Computed values

Formula  Symmetry  Case  Functional  Remark  Result  measured
BaSnF6 (barium hexafluorostannate)  Fm-3m  neutral copper interstitial, periodic cell with 32 atoms  DFT-PBEsol  -  calculated largest energy gap near the Fermi level 0.847 eV; calculated HOMO-LUMO gap 0.568 eV  -
β-gallium selenide  -  tungsten substitutional on gallium, site fraction 1/16  HSE06+D3(BJ)  -  calculated largest energy gap near the Fermi level 0.487 eV; calculated HOMO-LUMO gap 0.000 eV; net μ_spin per cell 1 μ_B; largest atomic spin magnetic moment 0.799 μ_B  undoped GaSe (P63/mmc): band gap = 1.98 eV (295 K, optical absorption)
Al2Se5  C2/m  neutral interstitial selenium, periodic cell with 35 atoms  HSE06+D3(BJ)  -  calculated largest energy gap near the Fermi level 1.283 eV; calculated HOMO-LUMO gap 1.283 eV  -
V2CrGaO6  R3  -  r²SCAN+rVV10  -  calculated largest energy gap near the Fermi level 0.694 eV; calculated HOMO-LUMO gap 0.262 eV  -
LaYO3 (lanthanum yttrium oxide)  P-6m2  chlorine substitutional on oxygen, site fraction 1/18  DFT-HSE06  -  calculated largest energy gap near the Fermi level 3.077 eV; calculated HOMO-LUMO gap 0.000 eV  -
WO2F2 (tungsten difluoride dioxide)  -  niobium substitutional on tungsten in a sheet, Nb doping level: 25%  DFT-HSE06  doubtful  calculated largest energy gap near the Fermi level 1.600 eV  -
ordered W0.75Mo0.25Se0.75Te1.25  Cm  neutral selenium monovacancy (site 2 of 3), periodic cell with 24 atoms  optB86b-vdW  -  calculated largest energy gap near the Fermi level 0.336 eV; calculated HOMO-LUMO gap 0.336 eV  -
AgAlO2  P63/mmc  As substituting for Al, 12.5% As  DFT (LDA)  -  calculated largest energy gap near the Fermi level 0.240 eV; calculated HOMO-LUMO gap 0.240 eV  undoped AgAlO2 (Pna21): band gap = 2.95 eV (powder)
AgIn4AlTe8  P-42m  antimony substitutional on tellurium (next to 1 Ag and 2 In), site fraction 1/16  DFT-r2SCAN  -  calculated largest energy gap near the Fermi level 0.228 eV; calculated HOMO-LUMO gap 0.000 eV  -
LiTl4F5  I4/m  sulfur substitutional on fluorine (2-fold site), site fraction 1/15  DFT-HSE06  -  calculated largest energy gap near the Fermi level 1.770 eV; calculated HOMO-LUMO gap 0.144 eV; net μ_spin per cell 1 μ_B; largest atomic spin magnetic moment 0.322 μ_B  -
ordered InGaS1.5Se1.5  C2  neutral indium-on-gallium antisite defect, periodic cell with 30 atoms  DFT-HSE06  -  calculated largest energy gap near the Fermi level 0.610 eV; calculated HOMO-LUMO gap 0.610 eV  -
Sr3CaO4  Cmmm  -  DSH  -  calculated largest energy gap near the Fermi level 6.472 eV; calculated HOMO-LUMO gap 6.472 eV  -
LiHSe  Cc  As substituting for Se, 1 in 24  HISS  -  calculated largest energy gap near the Fermi level 2.564 eV; calculated HOMO-LUMO gap 2.564 eV; net μ_spin per cell 1 μ_B  -
RbKPb2I6  R3  Se substituting for I (site 1 of 2), 1 in 18  DFT-HSE06  -  calculated largest energy gap near the Fermi level 1.598 eV; calculated HOMO-LUMO gap 0.812 eV; largest atomic spin magnetic moment 0.751 μ_B  -
Ge2Si5  I-4m2  tin substitutional on germanium (site 2 of 2), Sn doping level: 25%  GW (G₀W₀@r²SCAN)  -  calculated largest energy gap near the Fermi level 0.695 eV; calculated HOMO-LUMO gap 0.695 eV  -
ordered Mg0.2Hg0.8S0.2Te0.8  Imm2  neutral sulfur-on-tellurium antisite defect (site 1 of 4), periodic cell with 50 atoms  HISS  -  calculated largest energy gap near the Fermi level 0.513 eV; calculated HOMO-LUMO gap 0.513 eV  -